Crystal  Space group  System  Theory  Remark  Result  experiment
NiCo6Ta6  R-3m  -  PBE  -  net magnetization 0.00 μ_B/atom  -
ZnCuO2  P3m1  -  MACE-MPA-0 (machine-learned potential)  -  atomic volume 12.0 Å^3/atom  -
GaInSe2  P-6m2  on the lattice of InGaS2  PBE+D3(BJ)  -  mean NN distance 2.507 Å; mean bond length between the Se site and its 3 nearest neighbours 2.518 Å  -
Sn5Ge3Si4  P3m1  -  PET-OMat-S (machine-learned potential)  -  lowest q = 0 optical phonon frequency ν_opt (minus sign if imaginary) 29.22 cm-1  -
VSnSe4  -  sheet  PBEsol  -  a-axis lattice constant 3.467 Å; unit-cell parameter b 6.573 Å; mean NN distance 2.517 Å; distance between the outermost atomic planes 3.121 Å; shortest V–X distance (X in the first shell) 2.462 Å; maximum distance from V to its first-shell neighbors 2.504 Å  -
In3PAsSb  Cm  +1.5% biaxial strain in the (001) plane  PBE  -  maximum distance from As to its first-shell neighbors 2.713 Å; ε⊥ (normal to the (001) plane) -1.284 %  -
CuPt-ordered In2AsSb  -  -  PBEsol  -  atomic volume 31.4 Å^3/atom  -
Si5C3  P-43m  -  r2SCAN  -  atomic volume 12.5 Å^3/atom  -
TiO2  P3221  -  PBEsol  without LO-TO splitting  maximum zone-center phonon frequency (no LO-TO splitting) 975 cm-1  TiO2 (rutile, P42/mnm): highest zone-centre phonon = 826 cm⁻¹ (Raman-active B2g mode)
Hf3Ti5Si8  Pm  +1.5% biaxial strain in the (001) plane  PET-MAD-S 1.6 (machine-learned potential)  -  total energy per atom referenced to zero strain 6.446 meV per atom; average in-plane normal stress (+ tensile, − compressive) 4.295 GPa  -
Ti2LaKO6  P4/mmm  +3% biaxial strain in the (100) plane, other dimensions held  LDA  -  calculated energy gap 1.68 eV  -
CaCu5-type Co5La  P6/mmm  +2.4% biaxial strain in the (11-20) plane  PBEsol  -  ε⊥ (normal to the (11-20) plane) -2.948 %  -
Ga3Al3Sb3Bi2As  Cm  at 3 GPa  PBE  -  atomic volume 28.2 Å^3/atom  -
VCrAs2  P-3m1  -  PBEsol  -  electronic DOS in a window of about ±0.2 eV centered on the Fermi energy 0.712 states/eV per atom; average Fermi velocity 2.517 10⁵ m/s; DOS spin polarization near EF 2.26 %; largest local magnetic moment (spin contribution) 2.284 μ_B  -
Cd5S3SeTe  Imm2  -  PBE  doubtful  hole effective mass mh* harmonically averaged over directions 0.217 m_0  -
PbSe  -  isolated sheet  PW91  -  valence band maximum below the vacuum level 4.53 eV  -
TaNaO2S  P4/mmm  -  PBEsol  -  atomic volume 15.2 Å^3/atom  -
Ni2RuCoGe4  Pm  -1.2% uniaxial strain along [010]  PBE  -  electronic DOS in a window of about ±0.2 eV centered on the Fermi energy 0.423 states/eV per atom  -
Sn4Ni3  C2/m  +1% biaxial strain in the (001) plane  PBEsol  -  atomic volume 17.7 Å^3/atom  unstrained Sn4Ni3 (C2/m): volume = 17.86 Å³/atom (diffraction)
AlGaP2  P-4m2  -1.5% uniaxial strain along [100]  rSCAN  -  total energy per atom referenced to zero strain 2.226 meV per atom; uniaxial normal stress (compression negative) -2.279 GPa  -
Sn2CaSrO6  Fm-3m  at 5 GPa  r2SCAN  -  a-axis lattice constant 8.017 Å; density 5.944 g/cm3; mean NN distance 2.170 Å; shortest Ca–X distance (X in the first shell) 2.834 Å; maximum distance from Ca to its first-shell neighbors 2.834 Å; relative volume variation -2.735 %  -
pyrochlore Ta2Cd2O7  -  -  HSEsol  -  calculated min. direct gap 4.003 eV  -
cubic ZrPbO3  Pm-3m  -  r2SCAN  -  calculated min. direct gap 2.855 eV  -
Cd4YSbO4  P4/mmm  -  PBE  -  density 6.518 g/cm3; mean NN distance 2.340 Å; a-axis lattice constant 4.747 Å; cell length c 8.188 Å; mean bond length between the Sb site and its 8 nearest neighbours 2.980 Å  -
Li4PH  I41/a  -  PBEsol  -  E_form -0.53 eV atom⁻¹  -
PdNa2C2  P-3m1  +2% biaxial strain in the (0001) plane, other dimensions held  PBEsol  -  total energy per atom referenced to zero strain 2.718 meV per atom; average in-plane normal stress (+ tensile, − compressive) 1.227 GPa  -
VZrHfN3  P3m1  -  PET-MAD-S 1.6 (machine-learned potential)  without LO-TO splitting  maximum zone-center phonon frequency (no LO-TO splitting) 579 cm-1  -
h-MgO  -  started as wurtzite  rigid-ion Morse (force field)  -  atomic volume 11.3 Å^3/atom  MgO (Fm-3m): volume = 9.34 Å³/atom (diffraction)
ScLuO3  I4/mcm  -  PBE  -  lowest q = 0 optical phonon frequency ν_opt (minus sign if imaginary) -268.0 cm-1  -
ZrSi3CGe3  R3m  -  PBE  -  calculated energy gap 0.00 eV  -
ScNiSb  F-43m  on the lattice of ScPtSb  LDA  -  net magnetization 0.00 μ_B/atom  -
SnCu2Ag  P-6m2  -  PET-OMat-S (machine-learned potential)  -  atomic volume 17.1 Å^3/atom  -